First-principles data

With PBE+D3(BJ), we obtain for W3TiS4Se4 (P-6m2) a density of electronic states g(E) within roughly 0.4 eV on either side of the Fermi level of 0.185 states/eV per atom. Calculations on Mg4SnSiO8 (P3m1) with rigid-ion Morse (force field) yield an elastic constant C11 of 107.8 GPa, an elastic constant C12 of 92.37 GPa, an elastic constant C13 of 61.80 GPa, an elastic constant C33 of 263.3 GPa and an elastic constant C44 of 20.90 GPa. With r²SCAN+rVV10, we obtain for Ga4TeSe3 (P3m1) (+1% biaxial strain in the (0001) plane) a directionally averaged hole effective mass (harmonic mean) of 0.176 m₀. With PBE+U, we obtain for RbAgCoO2 (Cccm) a volume per atom of 16.8 A^3/atom. Calculations on an atomically thin sheet of GeI2 (germanium diiodide) with DFT (LDA) yield a calculated energy band gap of 2.09 eV. With mBJ, we obtain for HgCd2SeTe2 (P3m1) a directionally averaged hole effective mass (harmonic mean) of 0.210 m₀. Calculations on WMo2VTe8 (Pm) with rSCAN yield a density of electronic states g(E) within roughly 0.4 eV on either side of the Fermi level of 0.319 states/eV per atom. Calculations on TlInAsBr (Fmmm) (-2% biaxial strain in the (100) plane) with DFT (PBEsol) yield a DOS(EF) of 0.285 states/eV per atom, an elastic strain energy of 3.303 meV per atom and an average in-plane normal stress (+ tensile, − compressive) of -0.808 GPa. Calculations on an atomically thin sheet of Bi2Te3 (bismuth(III) telluride) with r²SCAN+D3(BJ) yield an E_vac − E_CBM of 4.31 eV. Calculations on CrSe2 (P-3m1) (-0.75% biaxial strain in the (0001) plane) with DFT (r2SCAN) yield a density of electronic states g(E) within roughly 0.2 eV on either side of the Fermi level of 0.468 states/eV per atom, a mean Fermi velocity ⟨vF⟩ of 4.804 10⁵ m/s, a spin polarisation of the electronic states near the Fermi level of 55.26 % and a max. atomic spin moment ms of 2.827 μB. With rev-vdW-DF2, we obtain for AlB3N2P2 (Pmm2) a directionally averaged hole effective mass (harmonic mean) of 0.374 m₀. Calculations on NaLiTa2S6 (R32) with DFT (PBEsol) yield a calculated density of 4.904 g/cm³, a mean NN distance of 2.440 Å, a cell parameter a of 6.506 Å, a unit-cell edge length c of 16.19 Å and a S-site bond distance averaged over the first neighbor shell of 2.423 Å. Calculations on theta-aluminium oxide (-0.5% uniaxial strain along [010]) with PET-OMAD-S (machine-learned potential) yield a lowest zone-center optical phonon frequency (negative if imaginary) of 191.7 cm^-1. Calculations on Ta2NbMoP4 (P3m1) with WC yield a calculated energy band gap of 0.00 eV. With vdW-DF, we obtain for TiNbO4 (I-4m2) a volume per atom of 12.9 A^3/atom. With DFT (LDA), we obtain for RbLiO8Br2 (R3m) a calculated minimum direct band gap of 1.973 eV. Calculations on SnGeO4 (F-43m) with PBE0 yield a calculated energy band gap of 4.08 eV. Calculations on Sr2MnO3F (P4/nmm) with PBE+U yield a max. atomic spin moment ms of 3.810 μB. As measured, ZrTiSe4 (P2/m) has a volume of 23.13 Å³/atom (diffraction). With PET-MAD-S 1.6 (machine-learned potential), we obtain for ZrTiSe4 (I-4m2) a volume per atom of 24.3 A^3/atom. Calculations on LiPt2InF8 (I422) with DFT (PBE) (remark: doubtful) yield a directionally averaged hole effective mass (harmonic mean) of 4.667 m₀. Calculations on GaY3N4 (Pm) with GW (G0W0@PBE) yield a calculated energy band gap of 1.78 eV. Calculations on Li2PbPAs (P4mm) with PET-OMAD-S (machine-learned potential) yield a shear modulus (VRH average) of 9.92 GPa, an isotropic Young's modulus in the Voigt–Reuss–Hill (VRH) scheme of 27.58 GPa, an elastic constant C11 of 53.11 GPa, an elastic constant C12 of 43.52 GPa, an elastic constant C13 of 27.75 GPa and an elastic constant C33 of 70.56 GPa. Calculations on InGa3N2Sb2 (Cm) with MACE-MPA-0 (machine-learned potential) yield a volume per atom of 22.3 A^3/atom. With GFN1-xTB (tight binding), we obtain for GeSi3 (P3m1) (at 2 GPa) (remark: doubtful: the gap is so narrow that the bands may be crossed or inverted) a calculated energy band gap of 0.14 eV. Calculations on YScInN3 (P3m1) with DFT (PBE) yield a volume per atom of 13.1 A^3/atom. With RPBE, we obtain for a sheet of GeSb2SeTe3 a calculated minimum direct band gap of 0.518 eV. With DFT (PBE), we obtain for antifluorite magnesium stannide (at 2 GPa) a density of electronic states g(E) within roughly 0.2 eV on either side of the Fermi level of 0.077 states/eV per atom. With GFN1-xTB (tight binding), we obtain for TiSeS (P-3m1) (+1.6% uniaxial strain along [11-20]) (remark: doubtful: it relaxed to a cell whose proportions differ from the given one's by over 8%) a density of electronic states g(E) within roughly 0.2 eV on either side of the Fermi level of 0.634 states/eV per atom, an elastic strain energy of 1.584 meV per atom and a longitudinal stress in uniaxial tension (+) or compression (−) of 1.368 GPa. Calculations on GeSi4C4Sn (Imm2) (+1.5% biaxial strain in the (001) plane) with DFT (PBEsol) yield an average in-plane normal stress (+ tensile, − compressive) of 3.550 GPa. With rVV10+U, we obtain for BaSrZrTiO6 (Pmmm) an average electron effective mass of 0.69 m₀. Calculations on θ-tantalum mononitride (+0.5% biaxial strain in the (0001) plane) with DFT (PBEsol) (remark: without LO-TO splitting) yield an ω_max(Γ) of 549 cm^-1. With optB88-vdW, we obtain for Ge2SSe (P4/mmm) a formation energy of -0.35 eV/atom.